Simulation summary

1. Sr2Si2As3P (space group C2): HISS incompressibility 55 GPa
2. PH4Br (space group P4/nmm), +3% shear strain between [100] and [001]: r²SCAN+D3(BJ) theoretical E_g^dir 4.724 eV
3. NaGeO6I (space group P312), -2% biaxial strain in the (0001) plane: sX-LDA volume 11.2 Å3/atom
4. YZrSnC (space group P-6m2): DFT (r2SCAN) basal-plane ρ_e-ph at 300 K 18.91 uOhm cm, c-axis resistivity due to electron-phonon scattering at 300 K 175.3 uOhm cm, total EPC strength λ 0.314, electronic MFP λ_e (T = 300 K) 8.610 nm
5. Ag2HgSnS4 (space group I-42m): DFT (PBEsol) (remark: doubtful: two programs disagree under PBEsol) lattice thermal conductivity at 300 K, averaged over x, y and z 0.812 W/(m·K), phonon thermal conductivity κ_ph in the plane normal to c at 300 K 0.850 W/(m·K), lattice thermal conductivity in the c direction at 300 K 0.738 W/(m·K), isotopically pure lattice thermal conductivity κ_pure at 300 K, averaged over x, y and z 0.815 W/(m·K)
6. SrCaTe6 (space group P-4): r²SCAN+SOC theoretical E_g 0.79 eV
7. In4GaN5 (space group Imm2): sX-LDA theoretical E_g 0.41 eV; vs measured: Ga0.2In0.8N (alloy, P63mc): band gap = 0.98 eV (film, 10 K, photoluminescence)
8. Pb5S2Se3 (space group I4/mmm), +1.5% biaxial strain in the (001) plane: PET-OMAD-S (machine-learned potential) volume 28.1 Å3/atom